Compound & Symmetry & System & Theory & Remark & Result & experiment \\
\hline
L12 Ni$_3$Sn & - & - & AM05 & - & atomic volume 12.4 Å3/atom & volume 13.03 Å³/atom (diffraction) \\
ZrTi2B6 & R-3m & on the lattice of Ti2GaB6 & DFT-HSE06 & - & calculated bandgap energy 0.00 eV & - \\
MgCdZn2Te4 & P-42m & - & HLE17 & - & m$_h$* (harmonic average over directions) 0.361 m_e & - \\
TeO$_2$ & Pmc2$_1$ & - & r2SCAN+D3(BJ) & - & atomic volume 15.3 Å3/atom & TeO2 (P41212): volume 14.66 Å³/atom (diffraction) \\
AgCNS & R3m & - & DFT-PBEsol & - & calculated smallest valence-to-conduction band gap at the same k-point 2.507 eV & - \\
TlInSe$_2$O$_6$F$_2$ & Pm & - & DFT-r2SCAN & - & ρ 5.426 g/cm3; average nearest-neighbor distance ⟨d$_{NN}$⟩ 1.856 Å; cell parameter a 4.342 Å; unit cell dimension b 6.887 Å; cell length c 6.313 Å; lattice angle β of the conventional cell 97.85 deg & - \\
ordered Cd$_{0.5}$Zn$_{0.5}$SiP$_2$ & I$\bar{4}$ & - & DD-r2SCANH+SOC & - & calculated bandgap energy 2.20 eV & - \\
InSn & C2/m & - & DFT-HSE06 & doubtful: differences from other cells or methods may come from unequal k-meshes, smearings or other settings & density of states N(E) averaged over approximately E$_F$ ± 0.2 eV 0.461 states/eV per atom; average band velocity magnitude at E$_F$ 12.70 10⁵ m/s & - \\
Pb$_3$Ge$_4$ & R$\bar{3}$m & - & DFT-PBEsol & - & calculated bandgap energy 0.00 eV & - \\
MgBiO$_3$ & R$\bar{3}$ & +2% biaxial strain in the (10-10) plane, other dimensions held & DFT-HSE06 & without LO-TO splitting & top zone-centre optical mode 582 1/cm & - \\
PNO & I212121 & -3% biaxial strain in the (010) plane, other dimensions held & DFT-r2SCAN & - & strain energy 16.20 meV per atom; avg. in-plane stress (+ = tension) -6.678 GPa & - \\
GaAl$_2$NP$_2$ & P3m1 & -0.5% biaxial strain in the (0001) plane & DFT-HSE06 & - & cell parameter a 3.582 Å; ρ 3.301 g/cm3; average nearest-neighbor distance ⟨d$_{NN}$⟩ 2.146 Å; minimum distance from Ga to its nearest neighbors 1.968 Å; first-shell Ga bond distance (max.) 1.968 Å & - \\
Cd2MgHg2ZnS6 & Cm & -1% biaxial strain in the (001) plane & DFT-r2SCAN & - & atomic volume 23.9 Å3/atom & - \\
GaGe2P & I-42d & - & DFT-r2SCAN & - & effective mass of electrons 0.15 m_e & - \\
Ti4SiC2As & P-6m2 & - & PET-OMat-S (machine-learned potential) & - & bulk modulus B 164 GPa & - \\
Hf$_2$WB$_2$ & P4/mbm & - & DFT-PBEsol & - & atomic volume 13.1 Å3/atom & - \\
Cu$_2$ZnSnS$_3$Se & P1 & +2% uniaxial strain along [010] & DFT-r2SCAN & without LO-TO splitting & top zone-centre optical mode 330 1/cm & - \\
scheelite-type ScVO$_4$ & - & - & DD-RSH-CAM & - & calculated bandgap energy 5.09 eV & ScVO4 (I41/amd): optical gap 3.49 eV (77 K, lowest band of the luminescence excitation spectrum) \\
ordered In$_{0.25}$Al$_{0.75}$P & P$\bar{4}$3m & - & MACE-MPA-0 (machine-learned potential) & - & atomic volume 22.1 Å3/atom & - \\
Li$_2$ZrSe$_3$ & C2/m & - & PET-OMAD-S (machine-learned potential) & - & elastic Debye temperature θ$_D$ 282.5 K & - \\
ordered Mg$_{0.2}$Cd$_{0.4}$Zn$_{0.4}$S & R3m & - & DFT-r2SCAN & - & formation enthalpy -1.04 eV atom⁻¹ & - \\
Cu2NiPt & P4/mmm & - & DFT-PBEsol & - & atomic volume 12.1 Å3/atom & - \\
ordered TiGa$_{0.5}$Al$_{0.5}$ & Fm$\bar{3}$m & on the lattice of Sc2GaAl & DFT-r2SCAN & - & magnetic moment per atom 0.48 μB/atom & - \\
3R-GaSe & - & +1.6% uniaxial strain along [11-20], other dimensions held & PBE0 & - & calculated smallest valence-to-conduction band gap at the same k-point 2.333 eV & unstrained GaSe (R3m): band gap 2.01 eV (295 K, photoluminescence peak) \\
Ti2S & P63/mmc & - & DFT-PBEsol & - & atomic volume 15.5 Å3/atom & Ti2S (Pnnm): volume 14.72 Å³/atom (diffraction) \\
K$_2$RbBiF$_6$ & R3 & +2% biaxial strain in the (11-20) plane & PBEsol+D3 & - & calculated smallest valence-to-conduction band gap at the same k-point 4.827 eV & - \\
Hf$_2$Pb & Cmcm & - & DFT-PBEsol & - & atomic volume 21.8 Å3/atom & - \\
BeTe & P42/mnm & - & TM & - & formation enthalpy -0.26 eV atom⁻¹ & - \\
YV$_2$Ga$_2$ & I4/mmm & at 20 GPa & r2SCAN+SOC & - & density of states N(E) averaged over approximately E$_F$ ± 0.2 eV 0.818 states/eV per atom & - \\
Hf3TiRh2 & P4mm & -2.25% biaxial strain in the (001) plane & DFT-HSE06 & - & density of states N(E) averaged over approximately E$_F$ ± 0.2 eV 0.387 states/eV per atom; strain energy 15.51 meV per atom; avg. in-plane stress (+ = tension) -6.220 GPa & - \\
AgCuSi & F$\bar{4}$3m & - & SevenNet-l3i5 (machine-learned potential) & - & lowest optical-branch frequency at the BZ center (negative for an imaginary mode) 119.6 1/cm & - \\
AgCd$_2$InSe$_2$S$_2$ & Fmm2 & - & DFT-PBEsol & - & effective mass of electrons 0.06 m_e & - \\